DFT results

Task: estimate the MACE-MPA-0 (machine-learned potential) result for SnSi3O8 (space group Immm) (-1.5% biaxial strain in the (010) plane).
Answer: total energy per atom referenced to zero strain 8.333 meV per atom and mean in-plane stress (negative in compression) -9.974 GPa

Q: What does PET-MAD-S 1.6 (machine-learned potential) give for a two-dimensional (2D) nanosheet of SnZrS₂Se₂ (strained -1.5% along both in-plane axes)?
A: The total energy per atom referenced to zero strain is 4.719 meV per atom and the average in-plane stress (tensile positive) is -1.265 N/m.

Q: What does PBEsol give for Co₂Fe (space group C2/m, no. 12) (-1.5% isotropic strain within the (001) plane)?
A: The net spin moment is 1.87 μB per atom.

Task: estimate the PBEsol result for In2Sc3N5 (space group C2/m).
Answer: avg. NN distance at the In site (6 neighbors) 2.307 angstrom

Q: What does MACE-MPA-0+D3(BJ) (machine-learned potential) give for InGaAl2Se6 (space group R3)?
A: The formation energy from the elements is -0.62 eV/atom.

Q: What does PBE give for CoZrH₃ (space group Cmcm, no. 63)?
A: The unit-cell parameter a is 3.533 angstrom, the lattice parameter b is 10.39 angstrom, the lattice parameter c is 4.322 angstrom, the ρ is 6.415 g/cc, the average nearest-neighbor distance is 1.748 angstrom and the shortest Co nearest-neighbour distance is 1.613 angstrom.
In the lab, it shows a = 3.527, b = 10.463, c = 4.343 Å (powder, 298 K, diffraction, on the paper's own axes) and a density of 6.5 g/cm³.

Task: estimate the r2SCAN result for a two-dimensional (2D) nanosheet of BaSiCS (keeping the PbSiCS lattice) (remark: doubtful).
Answer: valence band maximum below the vacuum level 4.87 eV

Task: estimate the PET-OMat-S (machine-learned potential) result for Fe₄TaSc (space group P6₃mc, no. 186) (remark: without LO-TO splitting).
Answer: maximum zone-center phonon frequency (no LO-TO splitting) 336 cm^-1

Q: What does optB88-vdW give for zinc-blende GeC (space group F4̄3m, no. 216)?
A: The ΔE (vs. P3m1 phase) is -2.34 meV per atom.

Task: estimate the PBEsol result for rock-salt TiN (+0.75% isotropic strain within the (001) plane).
Answer: DOS near EF (about ±0.2 eV) 0.410 states/eV per atom, mean Fermi velocity ⟨vF⟩ 7.215 10⁵ m/s, total energy per atom referenced to zero strain 2.083 meV per atom and mean in-plane stress (negative in compression) 5.076 GPa

Task: estimate the PBEsol result for Ni₃Pd₃GeSi₂ (space group Pm, no. 6) (+3% axial strain along [100] at fixed cross-section).
Answer: average nearest-neighbor distance 2.365 angstrom, shortest Ni nearest-neighbour distance 2.295 angstrom and maximum first-shell bond length around nickel 2.871 angstrom

Q: What does PBE give for NiCu3 (space group Cmmm) (+2.4% biaxial strain in the (100) plane)?
A: The cell volume per atom is 12.0 Å3/atom.

Task: estimate the r2SCAN result for Pb4SSeTe2 (space group Pmm2) (-0.8% biaxial strain in the (010) plane).
Answer: calculated lowest direct band-gap energy E_dir 0.629 eV

Q: What does mBJ give for B-Ta2O5 (space group C2/c)?
A: The calculated lowest direct band-gap energy E_dir is 4.432 eV.
In the lab, Ta2O5 (Amm2) shows a band gap of 4.0 eV (powder, diffuse reflectance).

Task: estimate the PET-MAD-S 1.6 (machine-learned potential) result for Sn₂SeTe₃ (space group Pm, no. 6).
Answer: formation energy from the elements -0.18 eV/atom

Task: estimate the PBE+D3(BJ) result for GaInS₂ (space group P6̄m2, no. 187) (+0.75% isotropic strain within the (0001) plane).
Answer: strain along the (0001) plane normal -0.459 %